HSE06@PBE predicts that Hf2SnSiO8 (space group I-4m2) (-4.5% biaxial strain in the (110) plane, other dimensions held) has a computed smallest direct gap of 6.149 eV.
DFT-PBE predicts that an ultrathin sheet of SnSb2Se2Te2 (+1.6% uniaxial strain along a shortest lattice vector) (remark: doubtful: the gap is so narrow that the bands may be crossed or inverted) has a computed smallest direct gap of 0.401 eV.
HSE06@PBE predicts that Al3InPAs3 (space group #8) has a computed smallest direct gap of 2.174 eV.
DFT-r2SCAN gives AgYS2 (silver yttrium sulfide) (space group #166) a computed smallest direct gap of 2.619 eV.
PBE+D3(BJ) gives HfZrSe4 (space group C2/m) (-1% uniaxial strain along [100]) (remark: doubtful: the gap is so narrow that the bands may be crossed or inverted) a computed smallest direct gap of 0.090 eV.
DFT-PBE predicts that GeSi3C4 (space group P3m1) (on the lattice of SnSi3C4) has a computed smallest direct gap of 3.226 eV.
RPBE predicts that SrBaTi2O6 (space group P4/mmm) (-2% biaxial strain in the (001) plane) has a computed smallest direct gap of 2.054 eV. When SrBaTi2O6 (alloy, Pm-3m) is measured, the smallest direct gap is 3.96 eV (film, optical transmittance).
GW (G0W0 from PBE) gives GeSi3O8 (space group #71) (+3% biaxial strain in the (010) plane) a computed smallest direct gap of 5.462 eV.
DFT-HSE06 gives AgAu2N (silver gold nitride) (space group #123) a computed smallest direct gap of 1.102 eV.
HSE06@PBE gives zinc-blende gallium phosphide a computed smallest direct gap of 2.789 eV. Measurements on it find a smallest direct gap of 2.9 eV (0 K).
revPBE gives hafnium germanate (HfGeO4) (space group #65) (+0.75% uniaxial strain along [010]) a computed smallest direct gap of 1.424 eV.
HSE06@PBE gives lithium oxide (Li2O) (space group #225) (at 3 GPa) a computed smallest direct gap of 7.411 eV.
DFT-PBE predicts that lithium disulfide (LiS) (space group #189) has a computed smallest direct gap of 1.511 eV.
PBE0@PBE predicts that WMoO6 (tungsten molybdenum oxide) (space group #38) (+1.5% uniaxial strain along [010]) has a computed smallest direct gap of 3.842 eV.
GFN1-xTB (tight binding) predicts that ZrMoS4 (zirconium molybdenum sulfide) (space group #187) (+2% biaxial strain in the (0001) plane) (remark: doubtful: it relaxed to a cell whose proportions differ from the given one's by over 8%) has a computed smallest direct gap of 0.773 eV.
HSE06@PBE predicts that GeSiC2 (space group #115) (-1.5% biaxial strain in the (001) plane) has a computed smallest direct gap of 2.744 eV.
DFT-PBEsol predicts that CSiO4 (space group #109) (-1.2% uniaxial strain along [110]) has a computed smallest direct gap of 4.923 eV.
PBE0@PBE gives HgZn7Te8 (mercury zinc telluride) (space group #6) (+3% biaxial strain in the (010) plane, other dimensions held) a computed smallest direct gap of 1.960 eV.
DFT-PBEsol predicts that Cs3NbO8 (cesium niobium oxide) (space group #121) has a computed smallest direct gap of 3.033 eV.
HSE06@PBE gives MgPbSSe (space group #156) (at 2 GPa) a computed smallest direct gap of 1.713 eV.
DFT-HSE06 predicts that ZrHf2SiO8 (space group #8) (on the lattice of Hf2ZrTiO8) has a computed smallest direct gap of 4.749 eV.
DFT-PBE gives thallium pyrovanadate (Tl4V2O7) (space group #164) (+2% uniaxial strain along [1-100], other dimensions held) a computed smallest direct gap of 2.647 eV.
DFT-PBEsol predicts that SZO (SrZrO3) (space group #160) has a computed smallest direct gap of 3.759 eV.
HSE06@PBE predicts that InGa3Se3S (space group P3m1) (-1% biaxial strain in the (0001) plane) has a computed smallest direct gap of 1.642 eV.